First-principles data

Formula	Space group	Case	measured	Theory	Remark	Result
GePt$_3$	Imma, orthorhombic	-	-	GGA-PBEsol	-	mean atomic volume 15.1 Å³ per atom
D019 InNi$_3$	-	P = 4 GPa	-	LDA	-	near-Fermi-level density of states (DOS, window half-width ≈ 0.2 eV) 1.266 states/eV per atom; spin polarisation near the Fermi level -20.92 %; largest atomic spin magnetic moment 0.115 μ_B
NiO$_3$Sc	R-3c, rhombohedral	-	-	SevenNet-0 (machine-learned potential)	-	mean atomic volume 10.1 Å³ per atom
Ti2Ru4Ni2B	I4/mmm	-	-	GGA-PBEsol	-	elastic constant C$_{33}$ 333.9 GPa; elastic constant C$_{44}$ 134.2 GPa; Poisson's ratio (Voigt–Reuss–Hill average) 0.301; longitudinal sound velocity v$_l$ (polycrystalline) 6.639 km/s; aggregate shear-wave velocity V$_S$ 3.542 km/s; Debye temperature from elastic constants 509.2 K
SnPb3	Pmmn	-	-	OFR2	-	calculated band gap 0.00 eV
Nb$_2$O$_6$Pd	C2/m, monoclinic	-	-	r²SCAN	doubtful: a missing or small moment may come from starting with too little spin, or none	calculated E$_g$^dir 0.453 eV
Cs$_2$F$_2$I$_4$Ti	C2/m, monoclinic	-	-	GGA-PBEsol	-	spectral reflectance at 589 nm 12.75 %; index of refraction at 589 nm 2.105; extinction coefficient κ (λ = 589 nm) 0.094; index of refraction at 193 nm 2.026; extinction coefficient κ (λ = 193 nm) 0.997
ZrTiSi2	Pmm2	at 3 GPa	-	LDA	-	near-Fermi-level density of states (DOS, window half-width ≈ 0.4 eV) 0.573 states/eV per atom
6H-SiC	P63mc	+2.25% shear strain between [1-100] and [11-20]	unstrained SiC (6H, P63mc): electron mass = 0.61 m_e	optB88-vdW	-	m$_e$* 0.49 m_0
Fe6GaSn	P-6m2	-	-	N12	-	formation energy from the elements -0.12 eV/atom
As$_2$Be	C2/c, monoclinic	P = 12 GPa	-	revTPSS	-	mean atomic volume 16.7 Å³ per atom
AlCu$_2$In$_5$P$_4$S$_4$	I-42m, tetragonal	-	-	MACE-MPA-0 (machine-learned potential)	-	formation energy from the elements -0.39 eV/atom
AsIn$_3$PSb	Pm, monoclinic	-	-	GGA-PBEsol	-	Voigt–Reuss–Hill shear modulus 25.20 GPa; aggregate Young's modulus Y (VRH) 65.26 GPa; Poisson's ratio (Voigt–Reuss–Hill average) 0.295; Vickers hardness (empirical model) 3.805 GPa; longitudinal sound velocity v$_l$ (polycrystalline) 3.999 km/s; aggregate shear-wave velocity V$_S$ 2.157 km/s
Bi$_4$Cu$_3$La$_3$	I-43d, cubic	-	-	GW (G₀W₀@r2SCAN)	-	calculated E$_g$^dir 0.708 eV
I$_4$KLa	P4/mmm, tetragonal	-	-	GGA-PBEsol	-	lowest q = 0 optical phonon frequency ν$_{opt}$ (minus sign if imaginary) 28.71 1/cm; ⟨ε$_∞$⟩ 4.453; n$_∞$ (orientational average) 2.110
Mn2As2O7	C2/m	spins alternating (001) planes	-	HSE06	-	largest atomic spin magnetic moment 4.606 μ_B
C$_4$H$_5$NO$_3$	P2$_1$2$_1$2$_1$, orthorhombic	P = 1 GPa	C4H5NO3 (P212121) at ambient pressure: volume = 9.60 Å³/atom (295 K, diffraction)	r2SCAN+D3(BJ)	-	mean atomic volume 8.4 Å³ per atom
Ge$_4$Lu$_3$Sc	Cm, monoclinic	-2% isotropic strain within the (010) plane	-	r²SCAN	doubtful: the average over energy may be far from the value at the Fermi level itself, and can even change the other way	near-Fermi-level density of states (DOS, window half-width ≈ 0.2 eV) 0.426 states/eV per atom
C10H10Cl2CdN6O2	P-1	-	-	G0W0+BSE	-	E$_b$ (lowest direct exciton) 2.372 eV; BSE refractive index at 589 nm 1.754
Mg$_4$SSe$_3$	Amm2, orthorhombic	-	-	mTASK	doubtful	m$_e$* 0.41 m_0
Au$_4$PdY	F-43m, cubic	-	-	r²SCAN	-	formation energy from the elements -0.51 eV/atom
GeInP	P3m1, trigonal	-1.5% isotropic strain within the (0001) plane	-	r²SCAN	-	calculated band gap 0.46 eV
Ge$_2$HfSi$_2$Zr$_3$	Pm, monoclinic	-	-	GGA-PBEsol	-	mean atomic volume 17.7 Å³ per atom
Zr5C4O	R-3m	-	-	optB88-vdW	-	near-Fermi-level density of states (DOS, window half-width ≈ 0.2 eV) 0.310 states/eV per atom
AlNbO$_6$Sn$_2$	Amm2, orthorhombic	-	-	AM05	doubtful: it includes the strain energy of another functional's geometry	formation energy from the elements -2.12 eV/atom
MoPdTiZr	P4mm, tetragonal	-	-	PET-OMat-S (machine-learned potential)	without LO-TO splitting	highest optical phonon frequency at Γ 267 1/cm
Ge$_4$Si$_7$Sn	P3m1, trigonal	+1.5% isotropic strain within the (0001) plane	-	GGA-PBEsol	-	calculated band gap 0.00 eV
AlCoRu	Pmm2, orthorhombic	-	-	GGA-PBEsol	not the ground state	mean atomic volume 12.1 Å³ per atom
Al$_5$AsP$_2$Sb$_2$	P1, triclinic	-	-	TPSS	-	calculated band gap 0.85 eV
O$_9$Pb$_3$Sn$_2$Ta	P-3m1, trigonal	-	-	r²SCAN	-	calculated band gap 0.00 eV
CoCu	P3m1, trigonal	P = 2 GPa	-	GGA-PBEsol	-	magnetization M 0.77 μ_B/atom
FeGaMnW	P4$_2$22, tetragonal	-	-	GGA-PBEsol	-	near-Fermi-level density of states (DOS, window half-width ≈ 0.4 eV) 0.597 states/eV per atom; total-energy difference E − E(ordered F-43m) 48.47 meV/atom